First-principles data

Task: estimate the r2SCAN result for Tm$_7$ScTa$_8$C$_{16}$ (P-1).
Answer: bulk elastic modulus 233 GPa

Q: What does r2SCAN give for ScMn$_2$Pt$_9$ (P4/mmm)?
A: The bulk elastic modulus is 224 GPa.

Task: estimate the r²SCAN+rVV10 result for Na4WO5 (P-1).
Answer: bulk elastic modulus 74 GPa

Q: What does r²SCAN+U give for FeZrF$_6$ (P-1)?
A: The bulk elastic modulus is 8 GPa.

Task: estimate the r²SCAN+rVV10 result for Cd$_3$TeS$_2$ (Fdd2).
Answer: bulk elastic modulus 55 GPa

Q: What does r2SCAN give for Y$_3$Mg$_2$Cd (P-3m1)?
A: The bulk elastic modulus is 49 GPa.

Q: What does r²SCAN+rVV10 give for GdI$_2$ (P6$_3$/mmc)?
A: The bulk elastic modulus is 22 GPa.

Q: What does r2SCAN give for Co$_2$Al$_3$ (I4/mmm)?
A: The bulk elastic modulus is 161 GPa.

Q: What does r2SCAN give for TiMoSi (Pnma)?
A: The bulk elastic modulus is 195 GPa.

Q: What does PBEsol give for Rh$_7$Ir$_3$ (C2/m)?
A: The bulk elastic modulus is 325 GPa.

Q: What does r2SCAN give for Sc$_4$NiRh$_3$ (P4/mmm)?
A: The bulk elastic modulus is 141 GPa.

Q: What does r2SCAN give for Sr7CaCr8O32 (P1)?
A: The bulk elastic modulus is 62 GPa.

Task: estimate the r²SCAN+rVV10 result for UPt$_8$ (I4/mmm).
Answer: bulk elastic modulus 258 GPa

Q: What does r2SCAN give for Pt$_3$Sn$_2$ (P6$_3$/mmc)?
A: The bulk elastic modulus is 145 GPa.

Task: estimate the r²SCAN+U result for YNiO3 (P21/c).
Answer: bulk elastic modulus 191 GPa

Q: What does r2SCAN give for Y$_2$Co$_2$In (Cmmm)?
A: The bulk elastic modulus is 75 GPa.

Q: What does r²SCAN+rVV10 give for Sc$_2$Zr$_3$N$_4$ (C2/m)?
A: The bulk elastic modulus is 202 GPa.

Task: estimate the r2SCAN result for Sr$_5$Pt$_2$Zn$_5$ (C2/m).
Answer: bulk elastic modulus 35 GPa

Task: estimate the r2SCAN result for TbIrSi (Pnma).
Answer: bulk elastic modulus 151 GPa

Task: estimate the LDA result for Zr$_3$Ta$_3$N (Fd-3m).
Answer: bulk elastic modulus 174 GPa

Task: estimate the r2SCAN result for TiPtZn2 (Fm-3m) (no spin).
Answer: bulk elastic modulus 167 GPa

Q: What does r2SCAN give for HfMnNi$_6$ (P6$_3$/mmc)?
A: The bulk elastic modulus is 185 GPa.

Task: estimate the r2SCAN result for Ti$_4$WC$_5$ (R-3m).
Answer: bulk elastic modulus 287 GPa

Q: What does PBEsol give for Ta$_3$Cr$_3$N (Fd-3m)?
A: The bulk elastic modulus is 282 GPa.

Task: estimate the r2SCAN result for Ba$_5$SrIr$_4$O$_{18}$ (C2).
Answer: bulk elastic modulus 80 GPa

Task: estimate the r²SCAN+rVV10 result for YCuZnAs2 (P3m1).
Answer: bulk elastic modulus 90 GPa

Task: estimate the r2SCAN result for MoNi$_5$ (C2/m).
Answer: bulk elastic modulus 243 GPa

Task: estimate the r2SCAN result for WMoC$_2$ (Pmm2).
Answer: bulk elastic modulus 383 GPa
In the lab, Mo0.5W0.5C (alloy, P-6m2) shows a bulk modulus of 399.9 GPa (in situ high-pressure XRD).

Task: estimate the r2SCAN result for W2B (I4/mcm).
Answer: bulk elastic modulus 349 GPa

Task: estimate the r2SCAN result for Dy$_2$PdGe (P2$_1$/m).
Answer: bulk elastic modulus 89 GPa

Q: What does r2SCAN give for Zr$_4$Cd$_2$O (C2/m)?
A: The bulk elastic modulus is 114 GPa.

Q: What does r2SCAN give for Tb$_4$PdZn$_3$ (P4/mmm)?
A: The bulk elastic modulus is 72 GPa.